α-Mg₂C₃, P = 3 GPa | HSE06 | onset of strong absorption (10 per μm) 3.854 eV | reflectance at 589 nm 17.52 % | refractive index at 589 nm 2.440 | extinction coefficient at 589 nm 0.000 | refractive index at 193 nm 1.661 | extinction coefficient at 193 nm 1.552
Sn3P4 (space group P-43m) | PBEsol | onset of strong absorption (10 per μm) 1.459 eV | reflectance at 589 nm 49.82 % | refractive index at 589 nm 4.894 | extinction coefficient at 589 nm 2.068 | refractive index at 193 nm 0.949 | extinction coefficient at 193 nm 2.482
BiAlF₆ (space group R-3, No. 148) | DD-r²SCANH | onset of strong absorption (10 per μm) 9.591 eV | reflectance at 589 nm 3.652 % | refractive index at 589 nm 1.472 | extinction coefficient at 589 nm 0.000 | refractive index at 193 nm 1.577 | extinction coefficient at 193 nm 0.000
Ba₂HfGeO₆ (space group P4/mmm, No. 123) | GW (G0W0 from HSE06) | onset of strong absorption (10 per μm) 6.536 eV | reflectance at 589 nm 10.78 % | refractive index at 589 nm 1.978 | extinction coefficient at 589 nm 0.000 | refractive index at 193 nm 2.448 | extinction coefficient at 193 nm 0.102
B2 SrTe | r2SCAN | onset of strong absorption (10 per μm) 2.277 eV | reflectance at 589 nm 28.43 % | refractive index at 589 nm 3.268 | extinction coefficient at 589 nm 0.222 | refractive index at 193 nm 1.719 | extinction coefficient at 193 nm 1.950; vs expt.: SrTe (Fm-3m): refractive index 2.41 (at 589 nm)
Ba₄Ga₆O₁₂S (space group I-43m, No. 217) | mBJ | onset of strong absorption (10 per μm) 6.144 eV | reflectance at 589 nm 5.696 % | refractive index at 589 nm 1.627 | extinction coefficient at 589 nm 0.000 | refractive index at 193 nm 2.173 | extinction coefficient at 193 nm 0.578
Sn₃PbO₈ (space group Pm, No. 6) | HSE06 | onset of strong absorption (10 per μm) 3.230 eV | reflectance at 589 nm 15.16 % | refractive index at 589 nm 2.276 | extinction coefficient at 589 nm 0.014 | refractive index at 193 nm 2.126 | extinction coefficient at 193 nm 0.611
H4CuO2F2 (space group C2/m) | HSE06 | onset of strong absorption (10 per μm) 7.467 eV | reflectance at 589 nm 3.821 % | refractive index at 589 nm 1.486 | extinction coefficient at 589 nm 0.000 | refractive index at 193 nm 1.613 | extinction coefficient at 193 nm 0.019; vs expt.: refractive index 1.502 (powder, at 589 nm, least principal value, grain immersion)
4H-ZnS | HSE06 | onset of strong absorption (10 per μm) 4.790 eV | reflectance at 589 nm 15.45 % | refractive index at 589 nm 2.296 | extinction coefficient at 589 nm 0.000 | refractive index at 193 nm 2.998 | extinction coefficient at 193 nm 1.158; vs expt.: ZnS (phase not stated): refractive index 2.37 (single value)
Ag₂InGaGeO₆ (space group C2, No. 5) | LAK | onset of strong absorption (10 per μm) 4.106 eV | reflectance at 589 nm 11.88 % | refractive index at 589 nm 2.052 | extinction coefficient at 589 nm 0.002 | refractive index at 193 nm 1.681 | extinction coefficient at 193 nm 0.890
Ag₂HgSiS₄ (space group Pmn2₁, No. 31), -4.5% isotropic strain within the (001) plane | PBEsol | onset of strong absorption (10 per μm) 2.052 eV | reflectance at 589 nm 29.46 % | refractive index at 589 nm 3.285 | extinction coefficient at 589 nm 0.517 | refractive index at 193 nm 2.014 | extinction coefficient at 193 nm 1.692
Hg₂BiSbO₆ (space group R-3, No. 148) | PBEsol | onset of strong absorption (10 per μm) 2.018 eV | reflectance at 589 nm 32.39 % | refractive index at 589 nm 3.448 | refractive index at 193 nm 2.014 | extinction coefficient at 193 nm 1.092
Cs2TiF2I4 (space group C2/m) | HSEsol | onset of strong absorption (10 per μm) 2.245 eV | reflectance at 589 nm 16.48 % | refractive index at 589 nm 2.363 | extinction coefficient at 589 nm 0.088 | refractive index at 193 nm 1.859 | extinction coefficient at 193 nm 0.438
InGa3PSb3 (space group Amm2) | HSE06 | onset of strong absorption (10 per μm) 1.915 eV | reflectance at 589 nm 39.51 % | refractive index at 589 nm 4.226 | refractive index at 193 nm 1.127 | extinction coefficient at 193 nm 2.621
Mg2SnO4 (space group C2/m) | CAM-B3LYP | onset of strong absorption (10 per μm) 7.888 eV | reflectance at 589 nm 5.703 % | refractive index at 589 nm 1.627 | extinction coefficient at 589 nm 0.000 | refractive index at 193 nm 1.765 | extinction coefficient at 193 nm 0.000
8H-SiC, [11-20], [1-100] shear strain component = +5.4% | evGW0@r²SCAN | onset of strong absorption (10 per μm) 5.604 eV | reflectance at 589 nm 19.18 % | refractive index at 589 nm 2.558 | extinction coefficient at 589 nm 0.000 | refractive index at 193 nm 3.742 | extinction coefficient at 193 nm 0.596; vs expt.: unstrained SiC (wurtzite, P63mc): refractive index 2.648 (at 589.5 nm)
PbGe₃Te₄ (space group R3m, No. 160), P = 3 GPa | QSGW | onset of strong absorption (10 per μm) 1.171 eV | reflectance at 589 nm 62.96 % | refractive index at 589 nm 5.321 | extinction coefficient at 589 nm 4.185 | refractive index at 193 nm 1.071 | extinction coefficient at 193 nm 2.210
AuS2TaO7 (space group Cmcm) | vdW-DF2 | onset of strong absorption (10 per μm) 3.595 eV | reflectance at 589 nm 15.50 % | refractive index at 589 nm 2.298 | extinction coefficient at 589 nm 0.045 | refractive index at 193 nm 1.684 | extinction coefficient at 193 nm 0.835
Pb₃ZnSTe₃ (space group R3m, No. 160) | r²SCANh | onset of strong absorption (10 per μm) 2.275 eV | reflectance at 589 nm 31.51 % | refractive index at 589 nm 3.538 | extinction coefficient at 589 nm 0.265 | refractive index at 193 nm 1.008 | extinction coefficient at 193 nm 1.899
LiNbCoAl (space group F-43m), -2.4% uniaxial strain along [110] | r2SCAN | onset of strong absorption (10 per μm) 1.419 eV | reflectance at 589 nm 67.19 % | refractive index at 589 nm 6.956 | extinction coefficient at 589 nm 4.637 | refractive index at 193 nm 1.953 | extinction coefficient at 193 nm 1.897
In₂GaAlN₄ (space group Amm2, No. 38), [100] axis strained uniaxially by +0.5% | HSE06 | onset of strong absorption (10 per μm) 3.564 eV | reflectance at 589 nm 18.62 % | refractive index at 589 nm 2.512 | extinction coefficient at 589 nm 0.113 | refractive index at 193 nm 2.661 | extinction coefficient at 193 nm 0.819
AuGaSe₂ (space group P4₂/m, No. 84) | LDA (remark: doubtful: it relaxed to a cell whose proportions differ from the given one's by over 8%) | onset of strong absorption (10 per μm) 2.573 eV | reflectance at 589 nm 28.16 % | refractive index at 589 nm 3.262 | extinction coefficient at 589 nm 0.003 | refractive index at 193 nm 1.804 | extinction coefficient at 193 nm 2.339
Pd₃ZnO₆ (space group Cmmm, No. 65), [010] axis strained uniaxially by -0.5% | HSE06 | onset of strong absorption (10 per μm) 2.690 eV | reflectance at 589 nm 28.87 % | refractive index at 589 nm 3.295 | extinction coefficient at 589 nm 0.288 | refractive index at 193 nm 1.815 | extinction coefficient at 193 nm 1.319
stillwellite-type SrBPO₅ | r2SCAN | onset of strong absorption (10 per μm) 8.235 eV | reflectance at 589 nm 6.230 % | refractive index at 589 nm 1.665 | extinction coefficient at 589 nm 0.000 | refractive index at 193 nm 1.838 | extinction coefficient at 193 nm 0.000
Mg₂HgZnS₄ (space group Cm, No. 8), +3% equibiaxial strain in (010), other strain components zero | DD-RSH-CAM | onset of strong absorption (10 per μm) 3.419 eV | reflectance at 589 nm 15.32 % | refractive index at 589 nm 2.286 | extinction coefficient at 589 nm 0.000 | refractive index at 193 nm 2.645 | extinction coefficient at 193 nm 0.621
BiAlO₃ (space group R3m, No. 160) | HSE06 | onset of strong absorption (10 per μm) 4.830 eV | reflectance at 589 nm 14.27 % | refractive index at 589 nm 2.214 | extinction coefficient at 589 nm 0.000 | refractive index at 193 nm 2.795 | extinction coefficient at 193 nm 1.026
La2CdO4 (space group Cmce) | r2SCAN | onset of strong absorption (10 per μm) 4.544 eV | reflectance at 589 nm 13.71 % | refractive index at 589 nm 2.176 | extinction coefficient at 589 nm 0.000 | refractive index at 193 nm 2.318 | extinction coefficient at 193 nm 1.322
ordered Si₀.₅Ge₀.₅ (space group P-4m2, No. 115), +0.5% isotropic strain within the (100) plane | B3LYP | onset of strong absorption (10 per μm) 3.199 eV | reflectance at 589 nm 32.20 % | refractive index at 589 nm 3.623 | extinction coefficient at 589 nm 0.028 | refractive index at 193 nm 1.793 | extinction coefficient at 193 nm 3.330
ordered Hf₀.₅Zr₀.₅S₃ (space group Pm, No. 6) | AK13 | onset of strong absorption (10 per μm) 3.548 eV | reflectance at 589 nm 24.05 % | refractive index at 589 nm 2.924 | extinction coefficient at 589 nm 0.038 | refractive index at 193 nm 2.168 | extinction coefficient at 193 nm 1.981
MgAl₂O₄ spinel, [111] axis strained uniaxially by +1.5% | HSE06 (remark: doubtful: the k-mesh, or the interpolation on it, may be too coarse) | onset of strong absorption (10 per μm) 7.399 eV
Be₄CdTe₅ (space group I-4m2, No. 119) | mBJ | onset of strong absorption (10 per μm) 3.278 eV | reflectance at 589 nm 22.40 % | refractive index at 589 nm 2.797 | extinction coefficient at 589 nm 0.000 | refractive index at 193 nm 1.725 | extinction coefficient at 193 nm 2.867
NaBe₂Zn₂P₃ (space group R3m, No. 160), R3m configuration, 50% heteroatomic pairs | r2SCAN | onset of strong absorption (10 per μm) 2.230 eV | reflectance at 589 nm 32.54 % | refractive index at 589 nm 3.630 | extinction coefficient at 589 nm 0.291 | refractive index at 193 nm 1.329 | extinction coefficient at 193 nm 2.739